First-principles data

Q: What does SevenNet-0 (machine-learned potential) give for Y3Ni6Si2 in Im-3m (+2.4% uniaxial strain along [111])?
A: The V/N is 15.6 Å³ per atom.

Q: What does PET-OMAD-S (machine-learned potential) give for Ag2InTaO5 in P4mm, no. 99?
A: The V/N is 14.3 Å³ per atom.

Task: estimate the PET-OMAD-S (machine-learned potential) result for ordered Ge0.5Sn0.5S0.5Se0.5 in Pmm2, no. 25.
Answer: V/N 23.5 Å³ per atom

Task: estimate the DFT-PBEsol result for ScIn3O6 in R3, no. 146 (uniaxial [0001] strain of -1%).
Answer: V/N 12.4 Å³ per atom

Q: What does DFT-PBE give for HfTiV2O8 in Cmm2?
A: The V/N is 10.9 Å³ per atom.

Q: What does DFT (LDA) give for Cd3SSeTe in P3m1, no. 156 ((0001) biaxial strain, ε = -1.5%)?
A: The V/N is 27.2 Å³ per atom.

Task: estimate the PBE+U result for BaBi2Cr2O7 in C2, no. 5.
Answer: V/N 18.5 Å³ per atom

Task: estimate the PET-MAD-S 1.6 (machine-learned potential) result for NaCd3 in Pm-3m, no. 221.
Answer: V/N 22.7 Å³ per atom

Q: What does GFN1-xTB (tight binding) give for ordered Ga0.75Al0.25N in Cm, no. 8?
A: The V/N is 12.8 Å³ per atom.

Task: estimate the MACE-MPA-0 (machine-learned potential) result for Ga3NAs2 in P3m1, no. 156.
Answer: V/N 19.5 Å³ per atom

When Sb (Pm-3m) at ambient pressure is measured, the volume is 31.55 Å³/atom (diffraction).
Q: What does DFT (LDA) give for Sb in Pm-3m (at 2 GPa)?
A: The V/N is 27.3 Å³ per atom.

Task: estimate the revPBE result for ordered In0.75Al0.25N in P-43m, no. 215.
Answer: V/N 14.9 Å³ per atom

Experiment gives unstrained NaMgSb (P4/nmm) a volume of 27.57 Å³/atom (diffraction).
Task: estimate the MS2 result for NaMgSb in P4/nmm, no. 129 ((001) biaxial strain, ε = -1.2%).
Answer: V/N 26.4 Å³ per atom

In the lab, FeInO3 (P63/mmc) at ambient pressure shows a volume of 11.67 Å³/atom (296 K, diffraction).
Q: What does SevenNet-l3i5 (machine-learned potential) give for FeInO3 in R32 (at 4 GPa)?
A: The V/N is 11.6 Å³ per atom.

Q: What does GFN1-xTB (tight binding) give for ordered Sn0.25Ge1.75C in Cm, no. 8?
A: The V/N is 16.5 Å³ per atom.

Task: estimate the rigid-ion Morse (force field) result for Mg2Zn5O7 in Cm, no. 8 ((001) biaxial strain, ε = -2.4%).
Answer: V/N 11.5 Å³ per atom